Calculations on SrFeCO₂ [P4/mmm] with PBE yield a lattice parameter a of 4.055 Å, a lattice constant c of 3.661 Å, a mass per unit volume of 5.171 g cm⁻³ and an average nearest-neighbor distance ⟨dNN⟩ of 2.090 Å. With rev-vdW-DF2, we obtain for LiSbO₂ [P4mm] (-0.8% uniaxial deformation along [110]) a mean transverse strain ε_trans of 0.543 %. Calculations on Li2TaNbS6 [R3] (+1% biaxial strain in the (0001) plane) with PBE yield a lattice parameter a of 6.382 Å, a lattice constant c of 16.81 Å, a mass per unit volume of 4.033 g cm⁻³, an average nearest-neighbor distance ⟨dNN⟩ of 2.379 Å, a minimum distance from Nb to its nearest neighbors of 2.332 Å and a largest Nb–ligand distance in the first coordination shell of 2.635 Å. Calculations on HfSi₃C₄ [P3m1] (at 10 GPa) with r²SCAN yield a volumetric strain of -4.511 %. Calculations on BaHfS3 [P63/mmc] with PBE yield a lattice parameter a of 6.912 Å, a lattice constant c of 6.201 Å, a mass per unit volume of 5.334 g cm⁻³ and an average nearest-neighbor distance ⟨dNN⟩ of 2.728 Å. Calculations on Ga3NAs2 [P3m1] with PBE yield a DOS within ~0.2 eV of EF of 0.097 states/eV per atom. Calculations on HfTiCu₂Ge₂ [I4mm] (+1.2% biaxial strain parallel to (110)) with PBEsol yield a DOS within ~0.2 eV of EF of 0.329 states/eV per atom, a total energy per atom referenced to zero strain of 4.481 meV per atom and an average of the two in-plane principal stresses (tension taken as positive) of 4.119 GPa. Calculations on Li₄AgCuAs₂ [R3m] with PBE yield a mass per unit volume of 4.936 g cm⁻³, an average nearest-neighbor distance ⟨dNN⟩ of 2.617 Å, a lattice parameter a of 4.360 Å, a lattice constant c of 21.40 Å and a ⟨d⟩ from the As site to its 14 NNs of 2.850 Å. Calculations on SnPbZr₂O₆ [Pmm2] with LDA (remark: doubtful) yield an average nearest-neighbor distance ⟨dNN⟩ of 2.106 Å. Calculations on ceria (CeO2) [Fm-3m] (+1% biaxial strain in the (001) plane, other dimensions held) with r²SCAN yield a calculated Eg of 2.18 eV. Experiment gives unstrained CeO2 (Fm-3m) an optical gap of 3.25 eV (from O 2p to Ce 4f states, at an unstated temperature, by diffuse reflectance). With PBE, we obtain for Hg₅S₃Se₂ [R3m] an E_f of -0.15 eV atom⁻¹. Calculations on K₂MgMnF₆ [C2/m] with PBE yield a magnetic moment of 0.50 μB per atom. With r²SCAN, we obtain for a 2D slab of In₆Se₅S a CBM depth below vacuum of 4.31 eV. Calculations on Na3As-type Li₃P (+3% biaxial strain parallel to (0001)) with CHGNet 0.3.0 (machine-learned potential) (remark: without LO-TO splitting) yield a highest optical phonon frequency at Γ of 491 cm⁻¹. Calculations on Li₂PdIn [F4̄3m] (+1.5% uniaxial deformation along [111]) with PBEsol yield a lattice parameter a of 6.321 Å, a mass per unit volume of 6.185 g cm⁻³, an average nearest-neighbor distance ⟨dNN⟩ of 2.723 Å, a minimum distance from Pd to its nearest neighbors of 2.721 Å, a largest Pd–ligand distance in the first coordination shell of 2.785 Å and a mean transverse strain ε_trans of -0.374 %. With SevenNet-0 (machine-learned potential), we obtain for Sc₂GaAl₂Sb₅ [Imm2] an E_f of -0.28 eV atom⁻¹.